DFT results

| compound | space group | system | method | remark | result | expt. |
|---|---|---|---|---|---|---|
| Ba3InS4Cl | I4/mcm | - | r²SCAN | - | atomic volume 28.5 A^3/atom | volume = 27.93 Å³/atom (296 K, diffraction) |
| Tb<sub>3</sub>Fe<sub>5</sub>O<sub>12</sub> (terbium iron garnet) | Ia-3d | - | PBE | 4f moments left out | net magnetic moment μ 0.25 Bohr magnetons per atom | saturation moment per atom = 0.91 μB (garnet) |
| L12 scandium trialuminide | - | geometry: r2SCAN | RPA | - | bulk modulus 93 GPa | bulk modulus = 91.5 GPa (L12 ordered cubic, 298 K) |
| Tl<sub>2</sub>CeP<sub>2</sub>S<sub>7</sub> | P2<sub>1</sub>/c | - | r2SCAN+D4 | - | atomic volume 25.7 A^3/atom | volume = 25.06 Å³/atom (175 K, diffraction) |
| MgB<sub>4</sub> (magnesium tetraboride) | Pnma | - | revTPSS | - | atomic volume 8.8 A^3/atom | volume = 9.04 Å³/atom (diffraction) |
| paramelaconite (Cu<sub>4</sub>O<sub>3</sub>) | - | - | vdW-DF3-opt2 | - | computed VBM–CBM gap 0.00 eV | Cu4O3 (paramelaconite, I41/amd): optical gap = 1.75 eV (298 K, approximate, sputtered film, direct allowed transition assumed, Tauc plot) |
| Mg<sub>2</sub>Cu | Fddd | - | HSE06 | - | formation energy -0.11 eV atom⁻¹ | formation enthalpy = -26.4 kJ/mol (powder, solution calorimetry in liquid tin) |
| beta-NaFeO2-type lithium thioindate | - | - | LAK | - | atomic volume 23.4 A^3/atom | volume = 22.43 Å³/atom (diffraction) |